Computed values

Task: estimate the GGA-PBE result for the (110) face of thortveitite-type indium disilicate (d$_{slab}$ = 10.5 Å).
Answer: specific surface energy 0.8 J m-2

Task: estimate the GGA-PBE result for the (101) face of ThCr2Si2-type SrCo$_2$P$_2$ in I4/mmm, no. 139 (d$_{slab}$ = 10.6 Å).
Answer: electronic DOS in a window of about ±0.2 eV centered on the Fermi energy 0.636 states/eV per atom

Q: What does HSE06 hybrid DFT give for an atomically thin sheet of Ga$_6$Te$_3$Se$_2$S (remark: doubtful)?
A: The ionization energy is 5.5 eV.

In the lab, GaAs (F-43m) shows a = 5.653 Å (zincblende, 300 K).
Task: estimate the GGA-PBE result for zinc-blende gallium arsenide in F-43m, no. 216.
Answer: unit-cell edge length a 5.749 Å, average nearest-neighbor distance 2.489 Å and mean bond length at the As site for 4-fold coordination 2.489 Å

In experiments on Cs2SnBrI5 (alloy, Fm-3m), the band gap is 1.38 eV (film, optical absorption edge).
Q: What does HSE06 hybrid DFT give for a neutral vacant I site (Va$_{I}$) (site 2 of 2) in tetragonal Cs$_2$SnBrI$_5$ in I4mm, no. 107 (36-atom supercell)?
A: The calculated widest gap in the density of states around E$_F$ is 1.718 eV, the calculated energy of the lowest unoccupied state relative to the highest occupied state is 0.000 eV, the total spin moment per cell is 1 μB and the largest local magnetic moment (spin contribution) is 0.098 μB.

Q: What does HSE06 hybrid DFT give for an atomically thin sheet of PbSiCTe (remark: doubtful)?
A: The ionization energy is 4.8 eV.

Q: What does HSE06@PBE give for an atomically thin sheet of rhombohedral InTe (indium monotelluride) in R3m, no. 160 (3-layer stack) (remark: doubtful)?
A: The ionization energy is 5.0 eV.

Q: What does GGA-PBEsol give for S replacing P (S$_{P}$) (site 1 of 2) in cubic Zn$_3$P$_2$ (zinc phosphide) in Ia-3, no. 206 (1 in every 16 substituted)?
A: The energy of substitution is -0.3 eV.

Q: What does GGA-PBEsol give for the (010) surface of InSn in C2/m (10.1 Å film)?
A: The electronic DOS in a window of about ±0.2 eV centered on the Fermi energy is 0.524 states/eV per atom.

Task: estimate the DFT-LDA result for an atomically thin sheet of VSe$_2$ (vanadium diselenide) (biaxially strained in-plane by +1.6%).
Answer: WF 5.3 eV

Q: What does r²SCAN+D3(BJ) give for the (0001) face of β-silicon nitride in P6$_3$/m, no. 176 (d$_{slab}$ = 7.3 Å)?
A: The ionization energy is 5.9 eV.

Q: What does DFT-LDA give for a sheet of LaYGeI2 in R3m (1 layer) (remark: doubtful: it includes the strain energy of another functional's geometry)?
A: The E$_{form}$ is -1.4 eV/atom.

Task: estimate the PBE+D3(BJ) result for Br replacing Se (Br$_{Se}$) (site 1 of 2) in trigonal HfSeS in P-3m1, no. 164 (1 in every 16 substituted) (remark: doubtful).
Answer: total spin moment per cell 0.243 μB and largest local magnetic moment (spin contribution) 0.026 μB

Q: What does PW91 give for the (111) surface of Rh in Fm-3m (4.4 Å film)?
A: The electronic DOS in a window of about ±0.2 eV centered on the Fermi energy is 1.979 states/eV per atom.

Task: estimate the GGA-PBE result for the (100) face of tetragonal HfCoNiSi$_2$ in I-4m2, no. 119 (d$_{slab}$ = 5.5 Å) (remark: doubtful: it includes the strain energy of another functional's geometry).
Answer: specific surface energy 2.3 J m-2

Q: What does GGA-PBEsol give for the (001) face of orthorhombic MgSn$_2$O$_5$ in Cmcm, no. 63 (d$_{slab}$ = 5.1 Å)?
A: The average nearest-neighbor distance is 1.958 Å, the z$_{max}$ − z$_{min}$ of the slab's atomic positions is 3.613 Å and the closest atom–atom distance is 1.876 Å.

In experiments on Mo0.5W0.5Se2 (monolayer, P63/mmc), the optical gap is 1.57 eV (monolayer, 300 K, photoluminescence).
Task: estimate the HSE06@PBE result for a sheet of WMoSe4 in C2/m (1 layer).
Answer: calculated VBM–CBM gap 2.0 eV

Task: estimate the GGA-PBE result for the (11-20) face of trigonal AgGaO$_2$ (silver gallium oxide) in P3m1, no. 156 (d$_{slab}$ = 7.8 Å).
Answer: ionization energy 6.1 eV

Task: estimate the DFT-LDA result for an atomically thin sheet of Sb$_2$Te$_3$ (antimony telluride).
Answer: ionization energy 5.0 eV

Task: estimate the GGA-PBE result for the (110) surface of TiRuNiAl in P4mm (6.4 Å film).
Answer: WF 4.7 eV

Q: What does DFT-LDA give for the (11-20) surface of MgTiB4 in P6/mmm (9.0 Å film)?
A: The average nearest-neighbor distance is 1.908 Å, the z$_{max}$ − z$_{min}$ of the slab's atomic positions is 7.933 Å and the closest atom–atom distance is 1.587 Å.

Task: estimate the HSE06@PBE result for rhombohedral ZrSiC$_2$ in R3m, no. 160.
Answer: calculated widest gap in the density of states around E$_F$ 1.914 eV and calculated energy of the lowest unoccupied state relative to the highest occupied state 1.914 eV

Experimentally, PbTe (Fm-3m) has a shear modulus of 22.6 GPa, a Young's modulus of 58 GPa, a C11 of 104 GPa (rock salt, 300 K), a C12 of 7.7 GPa (altaite, 298 K), a C44 of 13 GPa (302 K, ultrasonic pulse-echo) and a Poisson's ratio of 0.27 (cubic, polycrystal, 293 K).
Task: estimate the GFN1-xTB (tight binding) result for rock-salt lead telluride.
Answer: arithmetic mean of the Voigt and Reuss shear moduli 49.87 GPa, E$_{Hill}$ 127.9 GPa, single-crystal elastic constant C11 322.1 GPa, single-crystal elastic constant C12 -14.20 GPa, single-crystal elastic constant C44 14.95 GPa and isotropic Poisson ratio (VRH) 0.282

Q: What does GGA-PBEsol give for monoclinic ordered Hf$_{0.5}$Ti$_{0.5}$O$_2$ in P2$_1$, no. 4?
A: The closest atom–atom distance is 1.842 Å.